{"formula": "3R-MoSSe", "sg": "R3m", "case": "+3% uniaxial deformation along [112̄0]", "xc": "PBE+D3(BJ)", "remark": "without LO-TO splitting", "highest phonon wavenumber at q = 0 (without LO–TO splitting) [1/cm]": 432, "measured": "MoSSe (Janus 2H-type monolayer, P3m1): highest zone-centre phonon = 441 cm⁻¹ (monolayer, 298 K, Raman)"}
{"formula": "SnScSbS₄", "case": "atomically thin sheet", "xc": "PBEsol", "remark": "doubtful", "CBM depth below vacuum [eV]": 4.30}
{"formula": "In2GaAlN4", "sg": "Cm", "case": "+0.75% uniaxial strain along [100]", "xc": "PBE", "d_max from N to its first coordination shell [angstrom]": 2.199, "mean strain normal to the load axis [%]": -0.200}
{"formula": "HZO (HfZrO₄)", "sg": "P4̄m2", "xc": "PBE", "remark": "doubtful: it includes the strain energy of another functional's geometry", "formation energy [eV per atom]": -3.48}